Computed values

formula; space group; system; method; remark; calculated VBM–CBM gap [eV]; expt.
In2SeS; Pmn21; -; PBE0; -; 1.85; -
InGaAlSb3; Imm2, No. 44; (100) facet, slab thickness = 11.1 Å; HSE06@PBE; -; 1.02; -
ordered Sn0.5Ge0.5N; Ima2, No. 46; (010) facet, slab thickness = 3.8 Å; HSE06+D3(BJ); -; 1.77; -
cubic AlN; F-43m, No. 216; (110) facet, slab thickness = 10.8 Å; DFT-r2SCAN; -; 3.11; bulk AlN (zincblende, F-43m): band gap 5.34 eV
B1 CdS; -; (110) facet, slab thickness = 9.5 Å; WC; -; 0.00; bulk CdS (phase not stated): band gap 2.42 eV (direct, bulk)
CoPt; -; film, in (11-20) orientation,, parent-cubic {110} orientation, thickness of about 8 Å, with replacement of the outermost cobalt by iridium; vdW-DF-cx; -; 0.00; -
beta-Sn3N4; P6_3/m, No. 176; -; DFT-PBEsol; doubtful: the gap is so narrow that the bands may be crossed or inverted; 0.10; Sn3N4 (Fd-3m): band gap 1.6 eV (powder, soft X-ray absorption and emission spectroscopy)
HfZrTiN3; C2, No. 5; -; LAK; -; 0.00; -
ordered Sn0.5Si0.5C; P6_3mc, No. 186; -; DFT-PBE; -; 1.12; -
SnO; Pmn2_1, No. 31; two-dimensional (2D) nanosheet, 4 layers thick; PBE+D3(BJ); -; 1.52; SnO (P4/nmm): optical gap 4.2 eV (nanostructure, 1 layer, electron energy-loss onset)
Zr12Co2AlInSb2; P-6, No. 174; -; DFT-r2SCAN; -; 0.00; -
Ba2AgSb; Fm-3m, No. 225; -; PBE0@PBE; -; 0.93; -
ordered Sc0.6Al0.4N; Immm, No. 71; -; HSE06+D3(BJ)-ATM; -; 1.69; -
HfZr2Se6; P-31m, No. 162; two-dimensional (2D) nanosheet, 2 layers thick; PBE0@PBE; -; 1.76; -
Bi2Sb4Se6Te3; -; two-dimensional (2D) nanosheet; DFT-PBE; -; 0.73; -
ordered Cs0.5Rb0.5; Pm-3m, No. 221; (110) facet, slab thickness = 8.1 Å; DFT (LDA); -; 0.00; -